Computed values

| Formula | Space group | System | Functional | Average volume per atom [Å3/atom] | observed |
|---|---|---|---|---|---|
| Ti$_3$Mo$_2$ intermetallic | R$\bar{3}$m | - | EAM (force field) | 16.8 | - |
| ordered Mg$_{0.2}$Cd$_{0.8}$Te | R3m | +2.25% uniaxial strain parallel to [1$\bar{1}$00] | SG4 | 34.3 | - |
| Ca$_2$AsCl | P4/mmm | - | PET-MAD-S 1.6 (machine-learned potential) | 25.8 | - |
| Ba$_2$WO$_5$ (barium tungsten oxide) | C2/c | - | MACE-MPA-0 (machine-learned potential) | 17.2 | - |
| Ti$_2$Ni intermetallic | I4/mmm | - | MACE-MPA-0 (machine-learned potential) | 14.8 | Ti2Ni (Fd-3m): volume 15.11 Å³/atom (diffraction) |
| Mg$_6$CuAg intermetallic | I4/mmm | - | HISS+SOC | 19.9 | - |
| HgS (mercury sulfide) | R3m | - | r²SCAN | 26.1 | HgS (F-43m): volume 25.05 Å³/atom (diffraction) |
| Ta2Tl | I4/mmm | - | r²SCAN | 19.5 | - |
| Sb2Ti4O11 | C2/m | - | r²SCAN | 12.1 | - |
| Zr$_2$MoC (zirconium molybdenum carbide) | P$\bar{6}$m2 | - | HSE | 16.6 | - |
| AlIn$_3$N$_3$Sb | Cm | - | DFT-LDA | 17.2 | - |
| MgScPt intermetallic | Cmcm | -3% isotropic strain within the (001) plane | rev-vdW-DF2 | 18.2 | - |
| CaRuN (calcium ruthenium nitride) | P4$_2$/mmc | - | HSE | 15.6 | - |
| ordered Ta$_{0.25}$Nb$_{0.75}$Mo | Pmm2 | - | HSE | 16.8 | - |
| ZnTeO$_4$ | P2/c | at p = 8 GPa | PET-OMat-S+D3(BJ) (machine-learned potential) | 10.8 | - |
| AgCuAl$_2$S$_4$ (silver copper aluminum sulfide) | I$\bar{4}$2m | - | r²SCAN | 19.7 | - |